Calculated properties

chalcopyrite-type LiPN2 (5 GPa) was studied in PBE0@PBE, where its calculated VBM–CBM gap equals 5.8 eV. Within GW (G₀W₀@PBE), half-Heusler HfPtGe (biaxial ε∥ = +2%, (110) plane) is found to have a calculated VBM–CBM gap of 1.2 eV. zinc-blende gallium(III) phosphide in F-43m, No. 216 (biaxial ε∥ = -0.5%, (001) plane) was studied in r2SCAN, where its calculated VBM–CBM gap equals 1.8 eV. In the lab, unstrained GaP (sphalerite, F-43m) shows a band gap of 2.24 eV (298 K). tetragonal AlBAs2 in P-4m2, No. 115 (biaxial ε∥ = +2%, (001) plane) was studied in GW (G₀W₀@PBE), where its calculated VBM–CBM gap equals 1.2 eV. Within PBE, fluorite cadmium(II) fluoride in Fm-3m, No. 225 is found to have a calculated VBM–CBM gap of 2.9 eV. Measurements on it find a band gap of 8.0 eV (cubic fluorite). Within HSE06@PBE, trigonal BaMg2Sb2 in P-3m1, No. 164 (4.5 GPa) is found to have a calculated VBM–CBM gap of 1.2 eV. Within GW (G₀W₀@PBE), half-Heusler titanium cobalt antimonide in F-43m, No. 216 (2 GPa) is found to have a calculated VBM–CBM gap of 1.3 eV. ZnTe in F-43m was studied in WC, where its calculated VBM–CBM gap equals 1.2 eV. In the lab, it shows a band gap of 2.25 eV (sphalerite, at Γ). cubic sodium hydride (NaH) in Fm-3m, No. 225 was studied in PBE+D3(BJ), where its calculated VBM–CBM gap equals 3.9 eV. hexagonal hafnium diboride was studied in vdW-DF-cx, where its calculated VBM–CBM gap equals 0.0 eV. Experiment gives it a band gap of 0 eV (a metal, no gap). Within GW (G₀W₀@PBEsol), rock-salt lithium fluoride (ε_[001] = +2%, uniaxial) is found to have a calculated VBM–CBM gap of 13.4 eV. Experimentally, unstrained LiF (Fm-3m) has a band gap of 14.0 eV. Within HSE06@PBE, rock-salt BaSe in Fm-3m (-1% biaxial strain in the (001) plane) is found to have a calculated VBM–CBM gap of 2.7 eV. Experimentally, unstrained BaSe (Fm-3m) has a band gap of 3.6 eV.